(010) orthorhombic CsNC surface [Amm2], 8.6 Å thin film
functional: DFT (r2SCAN)
electron affinity: 0.95 eV

rhombohedral Ge3Si3N8 [R3], neutral vacant silicon site (VSi), supercell of 28 atoms
functional: DFT (PBE)
mean outward shift of the defect site's first shell of neighbours: 0.171 Å
largest shift of a host atom: 0.302 Å

EuZn2P2 [P-3m1]
functional: DFT (PBEsol)
formation energy: -0.77 eV/atom

zinc blende SiGe, indium replacing silicon (InSi), x_In = 3.7%
functional: DFT (PBEsol)
lattice constant a: 5.560 Å
mean distance from the doped site to its 4 nearest neighbours: 2.546 Å
change in volume per atom: 1.063 %

monoclinic BiSb3S6 [Cm]
functional: PET-OMAD-S+D3(BJ) (machine-learned potential)
remark: doubtful: it relaxed to a cell whose proportions differ from the given one's by over 8%
shear modulus (Hill average): 19.50 GPa
Young's modulus (Hill average): 49.99 GPa
highest zone-centre vibration of the computed cell: 312.2 cm⁻¹
energy of mixing from Sb2S3 and Bi2S3 in the C2/m structure: 7.899 meV/atom
Poisson's ratio (Hill average): 0.282

TaAl [P4/mmm]
functional: SCAN
density of states within about 0.2 eV of the Fermi level: 0.333 states/eV per atom
mean Fermi velocity: 6.465 10⁵ m/s

(11-20) rhombohedral Ge3Sn surface [R3m], slab thickness 8.5 Å, H-passivated
functional: DFT (PBE)
electron affinity: 3.86 eV

wurtzite MgTe [P63mc], (10-10) surface, 16.0 Å film
functional: HSE06@PBE
ionization energy: 6.31 eV

tetragonal In2Te5 [I4/m]
functional: WC
hole mass (harmonic mean over directions): 0.295 m_e

tetragonal Ga2PN [P-4m2]
functional: LAK
calculated band gap: 0.29 eV

NbMoSe4 [P-6m2], neutral Mo vacancy, 24-atom cell
functional: r2SCAN+D3(BJ)
density of states within about 0.4 eV of the Fermi level: 0.702 states/eV per atom

BiPO4 [Cmcm], (001) surface, 14.4 Å film
functional: DFT-LDA
electron affinity: 3.76 eV

(11-20) hexagonal CoCu surface [P-6m2], 7.4 Å thin film
functional: DFT (r2SCAN)
density of states within about 0.2 eV of the Fermi level: 0.509 states/eV per atom
spin polarisation near the Fermi level: -45.49 %
largest spin moment on one atom: 2.038 μB

InAl2Sb3 [P3m1], neutral In-on-Al antisite (site 2 of 2), 24-atom cell
functional: DFT (PBE)
mean outward shift of the defect site's first shell of neighbours: 0.114 Å
largest shift of a host atom: 0.143 Å

(100) orthorhombic CrTaO4 surface [Pmn2_1], 9.1 Å thin film
functional: hybrid DFT (HSE06)
ionization energy: 6.65 eV

tetragonal BaGa2 [P4/nmm], zinc replacing gallium (ZnGa) (site 2 of 2), 1/16 substitution
functional: DFT (PBE)
remark: doubtful: it includes the strain energy of another functional's geometry
substitution energy: 0.56 eV

SbP [Aem2], sheet, 3 layers
functional: PBE+D3(BJ)
cleavage energy: 0.78 J/m2

(11-20) rhombohedral SrCaBr4 surface [R-3m], 10.4 Å thin film
functional: PET-MAD-S 1.6 (machine-learned potential)
surface energy: 0.24 J/m2

NiAs, (10-10) film, about 9 Å thick
functional: WC
density of states within about 0.2 eV of the Fermi level: 0.680 states/eV per atom

monoclinic TaNbO5 [P2/m]
functional: DFT (PBEsol)
mean distance from Ta to its 5 nearest neighbours: 1.919 Å

B2 TiRu [Pm-3m], neutral titanium-on-ruthenium antisite defect (TiRu), supercell of 32 atoms
functional: DFT (PBEsol)
density of states within about 0.4 eV of the Fermi level: 0.479 states/eV per atom

trigonal InAl2Sb2As [P3m1], sulfur replacing antimony (SSb) (next to 4 Al), 1/8 substitution
functional: hybrid DFT (HSE06)
calculated widest gap near the Fermi level: 0.911 eV
calculated gap between filled and empty levels: 0.000 eV

Ge2SeS, freestanding sheet
functional: SCAN
ionization energy: 4.48 eV

cubic Hf4C3N [Pm-3m]
functional: revTPSS
density of states within about 0.4 eV of the Fermi level: 0.192 states/eV per atom

fluorite-type Al2Cu, neutral vacant aluminum site (VAl), supercell of 24 atoms
functional: DFT (PBEsol)
density of states within about 0.4 eV of the Fermi level: 0.334 states/eV per atom

monoclinic HfZrSeS5 [Pm]
functional: SevenNet-l3i5+D3(BJ) (machine-learned potential)
shear modulus (Hill average): 13.85 GPa
Young's modulus (Hill average): 36.08 GPa
Poisson's ratio (Hill average): 0.303

GaAl2As3 [Imm2], (100) surface, 6.0 Å film
functional: DFT (PBEsol)
mean distance to the nearest neighbour: 2.452 Å
distance between the film's outermost nuclei: 4.510 Å
shortest distance between two atoms: 2.437 Å

Fe2P-type BaCl2
functional: rSCAN
remark: doubtful: it includes the strain energy of another functional's geometry
formation energy: -2.90 eV/atom
observed: BaCl2 (α, PbCl2 type, Pnma): formation enthalpy = -859.4 kJ/mol, or -2.969 eV/atom (298 K)

trigonal Al5GaP6 [P31m]
functional: DFT (PBEsol)
volume: 20.5 Å³/atom

monoclinic Hf2TiS6 [C2/m], freestanding sheet, 1 monolayer
functional: PBE+D3(BJ)
mean distance to the nearest neighbour: 2.476 Å
height between the outermost atoms: 2.960 Å
lattice constant a: 3.542 Å
lattice constant b: 18.36 Å

c-Na3SbS4
functional: DFT (r2SCAN)
volume: 23.1 Å³/atom
observed: Na3SbS4 (P-421c): volume = 23.39 Å³/atom (diffraction)

Pb3SnO4 [Pm], sheet, 2 layers
functional: LAK
remark: doubtful
electron affinity: 3.33 eV